[PET-OMat-S (machine-learned potential)] PbSiGe2 [C2/m]: atomic volume = 27.1 Å3/atom
[DFT-LDA] CdPbSeTe [P3m1]: atomic volume = 34.5 Å3/atom
[r2SCAN+SOC] CaMg2Au3 [P4/mmm]: atomic volume = 19.3 Å3/atom
[PET-MAD-S 1.6 (machine-learned potential)] MoSi [Pm-3m]: atomic volume = 13.7 Å3/atom
[r2SCAN meta-GGA] Fr2AgAuS2 [C2/m] (remark: doubtful: two programs disagree under PBEsol): atomic volume = 35.6 Å3/atom
[PET-OMAD-S (machine-learned potential)] Ga2AlB3N2P4 [Cm]: atomic volume = 13.0 Å3/atom
[MS-B86bl] LaPd3Au2 [P6/mmm]: atomic volume = 19.2 Å3/atom
[TM] KAgAsCl6 [C2]: atomic volume = 27.9 Å3/atom
[r2SCAN meta-GGA] AgNi2AlO4 [I-42m], -1.2% biaxial strain in the (110) plane: atomic volume = 11.8 Å3/atom
[SevenNet-l3i5 (machine-learned potential)] Mg4NiRh [P2/m] (remark: doubtful: it relaxed to a cell whose proportions differ from the given one's by over 8%): atomic volume = 16.9 Å3/atom
[rMS-RPBEl] RuCoNiAl3 [P4mm], +1% biaxial strain in the (110) plane: atomic volume = 12.5 Å3/atom
[r2SCAN meta-GGA] NaCuSe [P63/mmc]: atomic volume = 19.8 Å3/atom; vs expt.: NaCuSe (P4/nmm): volume 19.11 Å³/atom (diffraction)
[LAK] CsPN2 [Fd-3m]: atomic volume = 14.0 Å3/atom
[GFN1-xTB (tight binding)] ZrSe2 [C2/m]: atomic volume = 25.0 Å3/atom
[GFN1-xTB (tight binding)] SiGe [C2/m], at 2 GPa: atomic volume = 22.6 Å3/atom
[DFT-LDA] LiGaSSe [I212121]: atomic volume = 20.7 Å3/atom
[r2SCAN meta-GGA] Re2CoGa [F-43m]: atomic volume = 13.7 Å3/atom
[r2SCAN+SOC] Sr2PtZn3 [R-3m]: atomic volume = 21.0 Å3/atom
[PET-OMAD-S (machine-learned potential)] In2Sn [C2/m] (remark: doubtful: it relaxed to a cell whose proportions differ from the given one's by over 8%): atomic volume = 25.9 Å3/atom
[MACE-MPA-0 (machine-learned potential)] SnPb3Ge4Si4 [P1]: atomic volume = 26.9 Å3/atom
[DFT-LDA] Zr2TiPt [P4/mmm]: atomic volume = 18.1 Å3/atom
[HSE06 hybrid DFT] YTiInAl [P4mm] (remark: not the ground state): atomic volume = 21.5 Å3/atom
[PET-OMat-S (machine-learned potential)] Ba3SrSi2S8 [C2]: atomic volume = 28.4 Å3/atom
[r2SCAN meta-GGA] CdZn2S3 [Cc]: atomic volume = 21.3 Å3/atom